First-principles data

Task: estimate the HSE06 result for ZnTa₂O₆ (zinc tantalum oxide) (Imm2, #44).
Answer: computed smallest direct gap 4.539 eV and hole mass (harmonic mean over directions) 1.475 m_e
In the lab, ZnTa2O6 (Pbcn) shows a band gap of 4.36 eV.

Task: estimate the HSE06 result for RhPSe (P213) (at 10 GPa).
Answer: computed smallest direct gap 2.266 eV

Q: What does HSE06 give for Be₂Mg₂Se₃S (Cm, #8)?
A: The computed smallest direct gap is 3.747 eV and the hole mass (harmonic mean over directions) is 0.521 m_e.

Q: What does HSE06+D3 give for LiO2Cl (Cmcm) (at 1 GPa)?
A: The computed smallest direct gap is 5.285 eV.

Q: What does PBE0 give for In₃GaAlAs₅ (indium gallium aluminum arsenide) (Cm, #8) (cell parameters taken from In₃GaAlP₅)?
A: The computed smallest direct gap is 2.211 eV.

Task: estimate the HISS result for AgSeO3 (P21/m) (+4.5% biaxial strain in the (001) plane).
Answer: computed smallest direct gap 3.249 eV, energy relative to the unstrained cell 20.45 meV/atom and mean in-plane stress, positive in tension 5.251 GPa

Task: estimate the mBEEF result for chalcopyrite CuAlS2 (I-42d) (+1% uniaxial strain along [001]).
Answer: computed smallest direct gap 2.512 eV
Experiment gives unstrained CuAlS2 (chalcopyrite, I-42d) a band gap of 3.5 eV (298 K).

Task: estimate the rSCAN result for Cs2P2SO5 (Imm2) (+2% biaxial strain in the (001) plane, other dimensions held).
Answer: computed smallest direct gap 4.689 eV

Q: What does r2SCAN+D4 give for ZnIn₂Se₄ (zinc indium selenide) (P4̄2m, #111) ((001) plane strained biaxially by +2%, remaining dimensions unchanged)?
A: The computed smallest direct gap is 1.296 eV.
As measured, unstrained ZnIn2Se4 (alloy, I-42m) has a smallest direct gap of 1.82 eV.

Q: What does r2SCAN0 give for LiLa₂AuO₂Te₂ (P4̄m2, #115)?
A: The computed smallest direct gap is 3.099 eV.

Q: What does HSE06 give for Cd₄BeTe₅ (cadmium beryllium telluride) (R3m, #160) (+2% strain applied along the [0001] axis)?
A: The computed smallest direct gap is 1.618 eV.

Task: estimate the HSEsol result for W2CrSe4Te2 (P3m1) (-2.4% uniaxial strain along [0001]) (remark: not the ground state; doubtful).
Answer: computed smallest direct gap 1.176 eV